Computed values

Crystal	Space group	System	Theory	Remark	Result	experiment
Ti$_{4}$NbMo$_{3}$N$_{4}$	No. 107	-	SevenNet-l3i5 (machine-learned potential)	-	elastic Debye temperature 561.5 K	-
PtIrCu$_{2}$	No. 225	-	PBEsol+SOC	-	density of states within about 0.2 eV of the Fermi level 1.519 states/eV per atom	-
Heusler NbRu$_{2}$Al	-	[001] axis strained uniaxially by +1.6%	HSE06	-	lowest optical phonon at the zone centre (negative if imaginary) 203.4 cm⁻¹	-
RuIrNiAl3	P4mm	-	r2SCAN-L	-	density of states within about 0.2 eV of the Fermi level 0.269 states/eV per atom	-
KBa2BiO5	Immm	-	r2SCAN+D3(BJ)	-	mean electron mass 0.76 electron masses	-
SrMg$_{2}$SnSi	No. 107	-	LDA	-	volume 24.1 Å³ per atom	-
tantalum monoxide	No. 129	[001] axis strained uniaxially by +1.2%	HSE06	-	calculated band gap 0.00 eV	-
stannite Cu$_{2}$HgSiTe$_{4}$	-	[100] axis strained uniaxially by +0.8%	mBJ	-	calculated band gap 0.43 eV	-
PdPt$_{2}$Te$_{3}$Se$_{3}$	No. 146	-	r2SCAN+rVV10	-	density of states within about 0.4 eV of the Fermi level 0.362 states/eV per atom; highest zone-centre vibration of the computed cell 200.7 cm⁻¹	-
ZrNbVN$_{3}$	No. 182	-	HISS	-	calculated band gap 0.00 eV	-
SrMgMnPt$_{2}$	No. 119	-	PBEsol	not the ground state	elastic constant C13 75.14 GPa; elastic constant C33 151.2 GPa; elastic constant C44 36.25 GPa; largest spin moment on one atom 3.844 μB; Poisson's ratio (Hill average) 0.330; longitudinal speed of sound in a polycrystal 3.788 km/s	-
CaAg$_{2}$S$_{2}$	No. 139	-	MS1	-	hole mass (harmonic mean over directions) 0.509 m_e	-
manganese metasilicate	No. 148	biaxially strained by +1.6% in the (0001) plane, cell otherwise fixed	PBEsol	-	largest spin moment on one atom 4.137 μB; energy relative to the unstrained cell 7.528 meV/atom; mean in-plane stress, positive in tension 7.816 GPa	-
B4N3As	P3m1	+1.2% biaxial strain in the (0001) plane	HSE06	-	density of states within about 0.2 eV of the Fermi level 0.074 states/eV per atom	-
Pb$_{3}$ZnSTe$_{3}$	No. 160	-	HSE06	-	bulk modulus 27 GPa	-
Ba$_{2}$OTe	No. 129	-	GW (G0W0@HSE06)	-	calculated band gap 3.28 eV	band gap 2.93 eV (single crystal, optical absorption edge)